formula; space group; system; method; remark; result; experiment
orthorhombic Cr2AlF9; Cmcm, orthorhombic; -; PBE+U; -; energy of formation -3.32 eV/atom; -
trigonal Cd4Hg2SSe5; P3m1, trigonal; -; PET-OMat-S (machine-learned potential); -; volume 29.6 Å³/atom; -
tetragonal Sr4As2O; I4/mmm, tetragonal; -1.5% uniaxial strain along [110]; GGA-PBEsol; doubtful; mean electronic relative permittivity 8.656; -
NiFe; R-3m; +1.5% biaxial strain in the (0001) plane, other dimensions held; GGA-PBEsol; doubtful; energy relative to the unstrained cell 6.732 meV/atom; -
orthorhombic Zn2SnO4; Pbam, orthorhombic; +0.5% biaxial strain in the (001) plane; r²SCAN; doubtful; hole mass (harmonic mean over directions) 2.321 m_e; -
hexagonal WReS2Se2; P-6m2, hexagonal; at 2 GPa; PBE+D3(BJ); -; "spin polarisation near the Fermi level -8.81 %; largest spin moment on one atom 0.397 μB"; -
cubic InScO3; Pm-3m, cubic; -; SevenNet-l3i5 (machine-learned potential); -; "longitudinal speed of sound in a polycrystal 5.611 km/s; transverse speed of sound in a polycrystal 2.443 km/s; elastic Debye temperature 345.3 K"; -
cubic Laves phase MgCu2; -; at 20 GPa; RPBE; -; density of states within about 0.2 eV of the Fermi level 0.401 states/eV per atom; -
rhombohedral GeSi4C5; R3m, rhombohedral; -; SevenNet-l3i5 (machine-learned potential); -; volume 10.9 Å³/atom; -
SnGe2Si3N8; C2; +2% biaxial strain in the (001) plane, other dimensions held; HSE06@PBE; -; calculated band gap 3.43 eV; -
trigonal ZrSn3Se8; P-3m1, trigonal; -1.5% biaxial strain in the (0001) plane; rVV10; doubtful: the gap is so narrow that the bands may be inverted; hole mass (harmonic mean over directions) 0.620 m_e; -
tetragonal ZrO2; -; -3% biaxial strain in the (001) plane; GGA-PBE; -; volume 11.0 Å³/atom; unstrained ZrO2 (P42/nmc): volume 11.16 Å³/atom (diffraction)
Mo2SSe3; -; 2D form, +3% uniaxial strain along a shortest lattice vector, other dimensions held; GGA-PBE; doubtful; electron affinity 4.04 eV; -
cubic perovskite KCdF3; -; -; GGA-PBEsol; -; mean electron mass 0.44 m_e; -
cuprite (Cu2O); -; +4.5% shear strain between [001] and [110]; GGA-PBE; -; lowest optical phonon at the zone centre (negative if imaginary) 68.60 cm⁻¹; -
rocksalt TiN; -; +1.5% uniaxial strain along [001]; LDA; -; "density of states within about 0.2 eV of the Fermi level 0.397 states/eV per atom; mean Fermi velocity 7.391 10⁵ m/s; energy relative to the unstrained cell 4.123 meV/atom; uniaxial stress, positive in tension 9.361 GPa"; -
Heusler Co2MnGa; -; -; r²SCAN; -; volume 11.4 Å³/atom; -
orthorhombic Al4AsSb3; Cmmm, orthorhombic; -; GGA-PBE; -; volume 21.7 Å³/atom; -
tetragonal TiTaO4; P-4m2, tetragonal; at 2.5 GPa; GGA-PBEsol; -; net moment 0.15 μB/atom; -
tetragonal MoCrNi2; P4/mmm, tetragonal; -; GGA-PBE; doubtful; lowest optical phonon at the zone centre (negative if imaginary) 134.7 cm⁻¹; -
NaLiCr2F8; Immm; -; PET-OMat-S (machine-learned potential); -; volume 12.6 Å³/atom; -
rhombohedral Hf2ZrV2O10; R3m, rhombohedral; -; GGA-PBEsol; -; "density of states within about 0.4 eV of the Fermi level 0.302 states/eV per atom; spin polarisation near the Fermi level 99.95 %; largest spin moment on one atom 1.072 μB"; -
hexagonal Na6SbBi; P-6m2, hexagonal; -; PBE+D3(BJ); -; energy of formation -0.44 eV/atom; -
tetragonal Co4NiSi10; I4/m, tetragonal; -; GGA-PBE; doubtful: it includes the strain energy of another functional's geometry; energy of formation -0.38 eV/atom; -
Cs2AgScCl6; P4/mmm; -; SevenNet-0 (machine-learned potential); without LO-TO splitting; top optical phonon 310 cm-1; -
In3Al2GaSe4Te2; -; sheet, +1.5% uniaxial strain along a shortest lattice vector; GGA-PBEsol; -; ionization energy 5.68 eV; -
monoclinic ZnSnO3; C2/m, monoclinic; +1.6% biaxial strain in the (100) plane, other dimensions held; rigid-ion Morse (force field); -; "energy relative to the unstrained cell 6.569 meV/atom; mean in-plane stress, positive in tension 5.215 GPa"; -
orthorhombic Zn3PBi; Pmmm, orthorhombic; at 16 GPa; LDA; -; density of states within about 0.4 eV of the Fermi level 0.212 states/eV per atom; -
tetragonal PbHfO2S; P4/mmm, tetragonal; -; GGA-PBEsol; -; volume 17.2 Å³/atom; -
monoclinic CsTiV2O7; P2/c, monoclinic; -; PBE+U; -; energy of formation -2.64 eV/atom; -
Si4Ge3C; P-43m; +2% biaxial strain in the (111) plane; LDA+SOC; doubtful; density of states within about 0.2 eV of the Fermi level 0.070 states/eV per atom; -
hexagonal Hf6V3W4P; P63/mmc, hexagonal; -; GGA-PBE; -; volume 18.5 Å³/atom; -